DFT results

AgCuNiSn [Pmn2$_1$] | PET-OMat-S (machine-learned potential) | formation energy: 0.00 eV atom⁻¹
WRuN [P4/nmm], (100) surface, 7.0 Å film | DFT (PBEsol) | electronic density of states near the Fermi level (within about 0.2 eV): 0.665 states/eV per atom
zinc blende cobalt mononitride | PET-OMat-S (machine-learned potential) | formation energy: 0.05 eV atom⁻¹
In$_2$AlP$_2$As [Cm], (010) slab, 10.3 Å thin film | PBE+D3 | E$_{vac}$ − E$_{VBM}$: 5.13 eV
FeB-type YNi [Pnma], (010) surface, 4.1 Å film | DFT (PBEsol) (remark: doubtful) | WF: 3.22 eV
InSbSeTe$_2$ [R3m], I on the Te site (ITe) (6-fold site), substituted fraction x = 1/14 | r2SCAN+D3(BJ) | calculated largest gap near E$_F$: 0.532 eV | calculated energy gap between occupied and unoccupied states: 0.000 eV
vacancy-ordered double perovskite cesium tellurium chloride, (111) slab, 12.1 Å thin film | HSE06@PBE | calculated band-gap energy: 3.50 eV [lab value: bulk Cs2TeCl6 (Fm-3m): optical gap 2.51 eV (powder, optical absorption edge)]
fcc La [Fm-3m], (001) surface, 10.3 Å film | r2SCAN meta-GGA | WF: 2.67 eV [lab value: La (A3 (hexagonal), P63/mmc): work function 3.3 eV (thermionic emission)]
ordered Si$_{0.5}$Sn$_{0.5}$ [P-6m2], (0001) slab, H-terminated 14.1 Å slab | r2SCAN+rVV10 | E$_{vac}$ − E$_{CBM}$: 4.14 eV
ordered AlP$_{0.5}$As$_{0.5}$ [Pm], Te on the As site (TeAs) (site 2 of 3), substituted fraction x = 1/6 | HSE06 hybrid DFT (remark: doubtful) | net spin magnetisation per cell: 0.000 μ_B | largest local magnetic moment (spin contribution): 0.000 μ_B
tantalum diphosphide (TaP$_2$) [C2/m], (100) slab, 11.6 Å thin film | DFT (PBE) (remark: doubtful: it includes the strain energy of another functional's geometry) | E$_{surf}$: 2.38 J/m^2
vacancy-ordered double perovskite cesium hexachlorostannate, neutral Cl vacancy (VCl), calculated in a cell of 36 atoms | DFT (PBEsol) | net spin magnetisation per cell: 0.997 μ_B | largest local magnetic moment (spin contribution): 0.304 μ_B